Computed values

| compound | symmetry | system | theory | remark | result | measured |
|---|---|---|---|---|---|---|
| Tl2CdZnF6 | P4/mmm | - | PBEsol | - | volume 15.6 Å³ per atom | - |
| Cs2ScAlTe4 | C2 | - | r2SCAN | - | lowest optical phonon at the zone centre (negative if imaginary) 24.01 cm⁻¹; mean electronic relative permittivity 4.325; long-wavelength refractive index (mean over directions) 2.080 | - |
| TiTe4 | P4/mcc | - | PET-OMAD-S (machine-learned potential) | - | shear modulus (Hill average) 24.13 GPa; Young's modulus (Hill average) 58.88 GPa; elastic constant C11 90.03 GPa; elastic constant C12 10.39 GPa; elastic constant C13 11.10 GPa; elastic constant C33 71.71 GPa | - |
| Zr4CoAg | P4/mmm | - | PBEsol | - | transverse speed of sound in a polycrystal 2.448 km/s; elastic Debye temperature 305.8 K | - |
| MgHg3Zn2S2Se4 | P1 | - | PET-OMat-S+D3(BJ) (machine-learned potential) | - | volume 25.2 Å³ per atom | - |
| ZrNbMoCu | F-43m | - | HSE06 | - | calculated band gap 0.00 eV | - |
| Sc5FePo6 | P-31m | - | PBEsol | not the ground state | volume 26.4 Å³ per atom | - |
| Zr2CO | R-3m | - | HSE06 | - | elastic constant C13 126.9 GPa; elastic constant C33 343.1 GPa; elastic constant C44 129.1 GPa; Poisson's ratio (Hill average) 0.255; longitudinal speed of sound in a polycrystal 7.375 km/s; transverse speed of sound in a polycrystal 4.231 km/s | - |
| MgPb3Sn2Te6 | C2/m | - | HSE06 | - | calculated smallest direct gap 0.915 eV | - |
| dhcp Pd | - | - | GFN1-xTB (tight binding) | without LO-TO splitting | top optical phonon 186 cm⁻¹ | - |
| Si5C3 | R3m | +2% uniaxial strain along [0001] | HSE12s | - | volume 12.2 Å³ per atom | - |
| SrMg2N2 | P-3m1 | -1% biaxial strain in the (0001) plane | HSE06 | - | calculated smallest direct gap 2.916 eV | - |
| LiFeI4 | I-4 | - | HSE06 | - | calculated band gap 2.51 eV | - |
| CoAgTe4 | P2/m | - | r2SCAN | - | energy of formation -0.07 eV per atom | - |
| Sr2GaSi3 | Pmm2 | - | HSE06 | - | calculated band gap 0.00 eV | - |
| LiIn3 | I4/mmm | - | PBEsol | - | energy of formation -0.17 eV per atom | - |
| tetragonal BaO2 | I4/mmm | - | LDA | - | volume 15.4 Å³ per atom | volume = 16.33 Å³/atom (diffraction) |
| LaCu2P2 | I4/mmm | - | WC | - | density of states within about 0.2 eV of the Fermi level 0.328 states/eV per atom | - |
| Cu2ZnGeTe4 | I-42m | - | vdW-DF2 | - | volume 31.2 Å³ per atom | - |
| Rh2NiInB | P4/mmm | - | HSE06 | - | calculated band gap 0.00 eV | - |
| LiBeZrAu | F-43m | - | PBEsol | - | Poisson's ratio (Hill average) 0.324; longitudinal speed of sound in a polycrystal 4.667 km/s; transverse speed of sound in a polycrystal 2.382 km/s; elastic Debye temperature 322.4 K | - |
| HIrS2 | P3m1 | - | TASK | - | hole mass (harmonic mean over directions) 0.873 m_e | - |
| Mn3Pb | P63/mmc | - | r2SCAN | doubtful | energy of formation 0.14 eV per atom | - |
| Zn2PbSiN4 | Pm | - | HSE12 | - | calculated smallest direct gap 0.737 eV | - |
| EuMg6In2 | P4/mmm | - | PET-OMat-S (machine-learned potential) | - | volume 25.6 Å³ per atom | - |
| SrRh3Ga2 | P6/mmm | - | PET-OMat-S (machine-learned potential) | - | lowest optical phonon at the zone centre (negative if imaginary) 56.14 cm⁻¹ | - |
| BaInGe | C2/m | - | PBEsol | - | energy of formation -0.56 eV per atom | - |
| Hg4S3Se | I4/mmm | - | mBEEF | - | volume 21.8 Å³ per atom | - |
| Mg2Pd3Ga | P-3m1 | - | r2SCAN | - | calculated band gap 0.00 eV | - |
| PbHg4Se2Te3 | I-4m2 | - | N12 | - | energy of formation -0.13 eV per atom | - |
| Mg2Si2P3Sb | C2 | - | PBEsol | - | mean electron mass 0.30 electron masses | - |
| Sc3Ga2N5 | C2/m | - | HISS | - | calculated smallest direct gap 3.256 eV | - |